DFT results

Experimentally, C14H10 (P21) has a highest zone-centre phonon of 3088 cm⁻¹ (295 K, Raman scattering). monoclinic C14H10 (#4) was studied in rVV10 (remark: without LO-TO splitting), where its highest phonon wavenumber at q = 0 (without LO–TO splitting) equals 3130 cm^-1. Within PET-OMat-S (machine-learned potential), monoclinic intermetallic Ca3Ga4Pb2 (#12) (remark: without LO-TO splitting) is found to have a highest phonon wavenumber at q = 0 (without LO–TO splitting) of 195 cm^-1. Within MACE-MPA-0 (machine-learned potential), rhombohedral Ca4Au4Si3Ge (#146) (remark: without LO-TO splitting) is found to have a highest phonon wavenumber at q = 0 (without LO–TO splitting) of 306 cm^-1. tetragonal Ta2Ir5RuC4 (tantalum iridium ruthenium carbide) (#139) was studied in MACE-MPA-0 (machine-learned potential) (remark: without LO-TO splitting), where its highest phonon wavenumber at q = 0 (without LO–TO splitting) equals 371 cm^-1.